DFT results

Calculations on Ca2SbBr(11-20) in P-6m2 (d_slab = 10.6 Å) with DFT-PBEsol yield a calculated lowest direct bandgap of 1.191 eV.

Calculations on a (110) film of FePt (around 8 angstroms thick, outermost iron swapped out for molybdenum) with WC (remark: doubtful) yield a near-Fermi-level density of states (DOS, window half-width ≈ 0.2 eV) of 0.902 states/eV per atom, a spin polarisation near the Fermi level of -50.30 % and a maximum spin magnetic moment on a single atom of 2.452 μB.

With PET-OMat-S (machine-learned potential), we obtain for Mg2MnB6 in C2/m a compression modulus of 224 GPa.

With DFT-PBEsol, we obtain for Cd substituting for Ga in SrCu2Ga in R-3m (12.5% Cd) a near-Fermi-level density of states (DOS, window half-width ≈ 0.4 eV) of 0.456 states/eV per atom.

With revTPSS, we obtain for the neutral aluminum vacancy (V_Al) (site 1 of 4) in InAl4Sb5 in Cm (30 atoms/cell) (remark: doubtful) a total magnetic moment per cell of 0.994 μB.

With DFT-PBEsol, we obtain for NiFe in C2 a near-Fermi-level density of states (DOS, window half-width ≈ 0.4 eV) of 1.018 states/eV per atom, a spin polarisation near the Fermi level of -41.26 % and a maximum spin magnetic moment on a single atom of 2.572 μB. In the lab, Fe0.5Ni0.5 (alloy, Fm-3m) shows an ordered moment of 2.6 μB (for Fe, neutron diffraction and magnetometry).

With PBE+D3(BJ), we obtain for a sheet of W2S3Se in Cm (1 layer) a cleavage energy of 0.56 J/m2.

Calculations on antifluorite Li2O with DFT-r2SCAN yield a cell volume per atom of 7.9 Å3/atom. As measured, it has a volume of 8.18 Å³/atom (diffraction).

Calculations on SrCaPbSnO6 in Cm with GW (G₀W₀@PBE) yield a calculated energy gap of 1.66 eV.

Calculations on L10 NiCu in P4/mmm with DFT-PBE (remark: doubtful) yield a near-Fermi-level density of states (DOS, window half-width ≈ 0.2 eV) of 1.121 states/eV per atom.

With DFT-PBEsol, we obtain for a (11-20) film of HfSe (≈9-Å-thick layer) a work function φ of 3.61 eV.

With DFT-PBE, we obtain for a neutral Ir vacancy in SrIrO3 in Cmcm (30-atom cell) an average displacement of first-nearest-neighbor atoms away from the defect site of 0.241 Å and a maximum atomic displacement in the host lattice of 0.499 Å.